crystal, symmetry, system, theory, result, measured
zinc-blende MgSe, -, "W-on-Mg substitution (W_Mg), substituted fraction x = 1/27", GGA-PBEsol, net spin magnetic moment per cell 4 μ_B; largest on-site spin moment 2.239 μ_B, -
La5TeZn2, "I4/mcm, #140", "neutral vacancy on the Zn sublattice (V_Zn), 32-atom supercell, referenced to the pure elements", GGA-PBEsol, E_form 1.14 eV, -
GeLaSeY (11-20), "R3m, #160", 8.4 Å thick film, HSE12s, IP 3.53 eV, -
SSe3TaW, "P-3m1, #164", "neutral vacancy on the S sublattice (V_S), periodic cell with 36 atoms", r²SCAN+rVV10, average outward displacement of the defect's nearest neighbors 0.011 Å; maximum host-atom displacement 0.108 Å, -
Cr3V2W (100), "Cmmm, #65", 4.1 Å thick film, r2SCAN meta-GGA, surface energy 3.33 J/m², -
orthorhombic perovskite NdO3Sc, -, -, HSE06 hybrid DFT, calculated E_g 5.43 eV, "NdO3Sc (Pnma): optical gap 5.52 eV (extrapolated as a direct edge, at an unstated temperature, by spectroscopic ellipsometry, on a film)"
GeMgO3 ilmenite, -, -, MACE-MPA-0 (machine-learned potential), atomic volume 10.1 Å³ per atom, volume 9.67 Å³/atom (diffraction)
Hf3VC4, Pm-3m, -, DFT-LDA, "near-Fermi-level density of states (DOS, window half-width ≈ 0.4 eV) 0.371 states/eV per atom", -